Calculated properties

We ran HSE06+D3 on AgAuS (space group Cmcm) and found that its computed energy gap is 1.3 eV.

We ran DD-r²SCANH with spin-orbit coupling on KAuO2 (space group Cmcm) and found that its computed energy gap is 4.6 eV.

We ran HSE06 hybrid DFT on NaTl2IrF6 (space group Fm-3m) and found that its computed energy gap is 3.6 eV.

We ran HSE06 hybrid DFT on ordered CsI0.2Br0.8 (space group C2/m) and found that its computed energy gap is 5.4 eV.

We ran DD-r²SCANH with spin-orbit coupling on vacancy-ordered double perovskite Cs2HfBr6 and found that its computed energy gap is 5.6 eV.

We ran HSE06 hybrid DFT on NaBa4B3N6 (space group Im-3m) and found that its computed energy gap is 3.2 eV.

We ran HSE06 hybrid DFT on CrVO4-type InPO4 and found that its computed energy gap is 4.5 eV. As measured, InPO4 (Cmcm) has a band gap of 4.5 eV (orthorhombic).

We ran r²SCAN+U on Fe2VO5 (space group Cc) and found that its computed energy gap is 1.2 eV.

When K3Sn2HO3 (space group P-3m1) (start: HSE06) is calculated with GW (G0W0@HSE06), the computed energy gap is 3.7 eV.

When ScCu4Sn (space group F-43m) is calculated with r2SCAN meta-GGA, the computed energy gap is 0.0 eV.

When Ti3Cu (space group P4/mmm) is calculated with DFT (PBE), the computed energy gap is 0.0 eV.

When BeH2 (space group P3221) is calculated with HSE06 hybrid DFT, the computed energy gap is 7.1 eV.

When La5C2I9 (space group Iba2) is calculated with HSE06 hybrid DFT, the computed energy gap is 1.9 eV.

When NaNdO2 (space group I41/amd) is calculated with HSE06 hybrid DFT (remark: 4f levels left out), the computed energy gap is 5.0 eV.

We ran r2SCAN meta-GGA on AgAl5S8 (space group R-3m) and found that its computed energy gap is 0.6 eV.

We ran r²SCAN+U on Ba2CoMnO6 (space group P63mc) and found that its computed energy gap is 1.4 eV.

When Sr2GeP4 (space group P-4c2) is calculated with DD-r²SCANH with spin-orbit coupling, the computed energy gap is 0.5 eV.

We ran HSE06 hybrid DFT on rock-salt CaTe (space group Fm-3m) and found that its computed energy gap is 2.3 eV. Experiment gives it an optical gap of 4.1 eV.

We ran HSE06 hybrid DFT on CoMoO(PO4) (space group C2/c) and found that its computed energy gap is 2.0 eV.

When Ba2Sc2O5 (space group I4122) is calculated with r2SCAN meta-GGA, the computed energy gap is 2.5 eV.

When LiLuW2O8 (space group C2) is calculated with r²SCANh, the computed energy gap is 5.0 eV.

We ran DD-r²SCANH with spin-orbit coupling on HgIBr (space group Pmmn) and found that its computed energy gap is 2.4 eV. As measured, HgIBr (alloy, Cmc21) has a band gap of 2.7 eV (approximate absorption edge from UV-vis diffuse reflectance).

When alpha-LiFeO2-type LiInO2 is calculated with HSE06 hybrid DFT, the computed energy gap is 3.4 eV. Experiment gives it an optical gap of 4.0 eV (from a Tauc plot, at an unstated temperature, by diffuse reflectance, on a powder).

We ran DFT-LDA on NaLiSi2 (space group C2/c) and found that its computed energy gap is 0.3 eV.

When S8O (space group Pca21) is calculated with rev-vdW-DF2, the computed energy gap is 2.0 eV.

When Ti2MnAl (space group F-43m) is calculated with DFT (PBEsol), the computed energy gap is 0.0 eV.

We ran HSE06 hybrid DFT on LaZn3N3 (space group P63/mmc) and found that its computed energy gap is 1.9 eV.

We ran HSE06 hybrid DFT on Mo2SiS6 (space group Aem2) and found that its computed energy gap is 2.0 eV.

We ran r2SCAN meta-GGA on Rh3Pt (space group I4/mmm) and found that its computed energy gap is 0.0 eV.

When CuVS3 (space group Pnma) is calculated with HSE06 hybrid DFT, the computed energy gap is 0.8 eV.

We ran HSE06 hybrid DFT on Pd3BrCl5 (space group P-1) and found that its computed energy gap is 1.9 eV.

We ran DD-r²SCANH on K2(ClO2)(ClO4) (space group P21/m) and found that its computed energy gap is 8.0 eV.